Ni₃Al₂Bi (P6̄m2); SevenNet-0 (machine-learned potential); elastic stiffness coefficient c44 24.95 GPa; Poisson's ratio νH in the Hill approximation 0.358; vL (polycrystal) 4.581 km/s; polycrystalline shear wave velocity 2.157 km/s; Debye temperature from elastic constants 286.2 K
In2PSb (P3m1); MACE-MPA-0 (machine-learned potential); elastic stiffness coefficient c44 17.63 GPa; Poisson's ratio νH in the Hill approximation 0.325; Vickers hardness (empirical model) 2.926 GPa; vL (polycrystal) 3.826 km/s; polycrystalline shear wave velocity 1.948 km/s; Debye temperature from elastic constants 206.7 K
BaSrZnAg (F-43m); HSE06; elastic stiffness coefficient c44 14.30 GPa; Poisson's ratio νH in the Hill approximation 0.252; vL (polycrystal) 2.842 km/s; polycrystalline shear wave velocity 1.636 km/s; Debye temperature from elastic constants 168.3 K
HfTaNb (I4mm); PET-OMat-S (machine-learned potential); elastic stiffness coefficient c44 23.00 GPa; Poisson's ratio νH in the Hill approximation 0.382; vL (polycrystal) 3.734 km/s; polycrystalline shear wave velocity 1.635 km/s; Debye temperature from elastic constants 203.5 K [measured: HfTaNb (alloy, Im-3m): Debye temperature 189 K (calorimetric, relaxation calorimetry)]
Sc₂GeS (R3̄m); PET-MAD-S 1.6 (machine-learned potential); elastic stiffness coefficient c44 68.79 GPa; Poisson's ratio νH in the Hill approximation 0.247; vL (polycrystal) 5.925 km/s; polycrystalline shear wave velocity 3.435 km/s; Debye temperature from elastic constants 421.7 K
PdPtNi₂ (P4/mmm); SevenNet-0 (machine-learned potential); elastic stiffness coefficient c44 93.34 GPa; Poisson's ratio νH in the Hill approximation 0.371; vL (polycrystal) 4.667 km/s; polycrystalline shear wave velocity 2.116 km/s; Debye temperature from elastic constants 299.3 K
Sc₂CoIn (P4/mmm); PET-OMat-S (machine-learned potential); elastic stiffness coefficient c44 52.49 GPa; Poisson's ratio νH in the Hill approximation 0.276; vL (polycrystal) 5.012 km/s; polycrystalline shear wave velocity 2.789 km/s; Debye temperature from elastic constants 347.2 K
PtCo₂Al (I4̄m2); EAM (force field); elastic stiffness coefficient c44 75.23 GPa; Poisson's ratio νH in the Hill approximation 0.367; vL (polycrystal) 4.763 km/s; polycrystalline shear wave velocity 2.186 km/s; Debye temperature from elastic constants 311.3 K
Al4NP3 (P-4m2); GFN1-xTB (tight binding); elastic stiffness coefficient c44 45.23 GPa; Poisson's ratio νH in the Hill approximation 0.291; Vickers hardness (empirical model) 5.396 GPa; vL (polycrystal) 7.198 km/s; polycrystalline shear wave velocity 3.909 km/s; Debye temperature from elastic constants 486.0 K
LaAuCuGa (R3m); MACE-MPA-0 (machine-learned potential); elastic stiffness coefficient c44 25.69 GPa; Poisson's ratio νH in the Hill approximation 0.346; vL (polycrystal) 3.421 km/s; polycrystalline shear wave velocity 1.661 km/s; Debye temperature from elastic constants 199.6 K
W2Ru3Al3 (P-6m2); PET-OMat-S (machine-learned potential); elastic stiffness coefficient c44 38.81 GPa; Poisson's ratio νH in the Hill approximation 0.372; vL (polycrystal) 5.326 km/s; polycrystalline shear wave velocity 2.403 km/s; Debye temperature from elastic constants 329.5 K
CaYSn₂ (P4/mmm); HSE06; elastic stiffness coefficient c44 24.20 GPa; Poisson's ratio νH in the Hill approximation 0.294; vL (polycrystal) 3.916 km/s; polycrystalline shear wave velocity 2.113 km/s; Debye temperature from elastic constants 233.1 K
CeTeH (P6₃/mmc); MACE-MPA-0 (machine-learned potential); elastic stiffness coefficient c44 53.64 GPa; Poisson's ratio νH in the Hill approximation 0.183; vL (polycrystal) 4.099 km/s; polycrystalline shear wave velocity 2.553 km/s; Debye temperature from elastic constants 302.3 K
MgSc2Sn (P4/mmm); PET-OMAD-S (machine-learned potential); elastic stiffness coefficient c44 58.01 GPa; Poisson's ratio νH in the Hill approximation 0.219; vL (polycrystal) 5.116 km/s; polycrystalline shear wave velocity 3.067 km/s; Debye temperature from elastic constants 363.4 K
AgHg₂AlTe₄ (I4̄2m); PET-OMat-S+D3(BJ) (machine-learned potential); elastic stiffness coefficient c44 20.78 GPa; Poisson's ratio νH in the Hill approximation 0.355; vL (polycrystal) 3.038 km/s; polycrystalline shear wave velocity 1.441 km/s; Debye temperature from elastic constants 151.2 K
InGaAlAs₃ (P3m1); PET-OMat-S (machine-learned potential); elastic stiffness coefficient c44 29.12 GPa; Poisson's ratio νH in the Hill approximation 0.258; Vickers hardness (empirical model) 4.927 GPa; vL (polycrystal) 4.607 km/s; polycrystalline shear wave velocity 2.631 km/s; Debye temperature from elastic constants 295.3 K